DFT results

CoFe2MnB2 (Cm, #8)
functional: DFT (r2SCAN)
theoretical electronic band gap: 0.00 eV

orthorhombic SiSe2
functional: RPBE
theoretical electronic band gap: 1.57 eV
measured: SiSe2 (phase not stated): band gap 2.4 eV

ordered Sc0.5In0.5N (R-3m, #166), pressurized to 4 GPa
functional: HSEsol
theoretical electronic band gap: 3.07 eV

Mg3B5C (Amm2, #38), under biaxial strain of +2.4% in the (010) plane
functional: DFT (r2SCAN)
theoretical electronic band gap: 0.00 eV

BiTlCa (F-43m, #216)
functional: DFT-PBEsol
theoretical electronic band gap: 0.00 eV

CSi3O8 (C2, #5)
functional: DFT-PBE
theoretical electronic band gap: 5.96 eV

ordered Cd0.5Mg0.5S0.5Se0.5 (R3m, #160)
functional: PBE+rVV10L
theoretical electronic band gap: 1.35 eV

PtWTa2Si4 (Pm, #6), uniaxial strain ε = +1.5% along [010]
functional: LDA (VWN)
theoretical electronic band gap: 0.00 eV

Al3PAs2 (Imm2, #44), uniaxial strain ε = +1% along [010]
functional: DFT-PBEsol
theoretical electronic band gap: 1.27 eV

trigonal Te (P3_121, #152), +1.5% shear deformation between [1-100] and [0001]
functional: hybrid DFT (HSE06)
theoretical electronic band gap: 0.30 eV
measured: unstrained Te (P3121): band gap 0.33 eV

ordered In0.5Ga0.5As (R3m, #160), at the lattice parameters of InGaP2
functional: optB86b-vdW
remark: doubtful: the gap is so narrow that the bands may be crossed or inverted
theoretical electronic band gap: 0.11 eV
measured: In0.5Ga0.5As (alloy): band gap 0.8 eV (polycrystal, 100 K, direct, n = 5e16 to 2.5e18 cm-3, photoconductivity)

ordered Ga0.5Al0.5As0.5Sb0.5 (R3m, #160)
functional: PBE+D3(BJ)
theoretical electronic band gap: 0.44 eV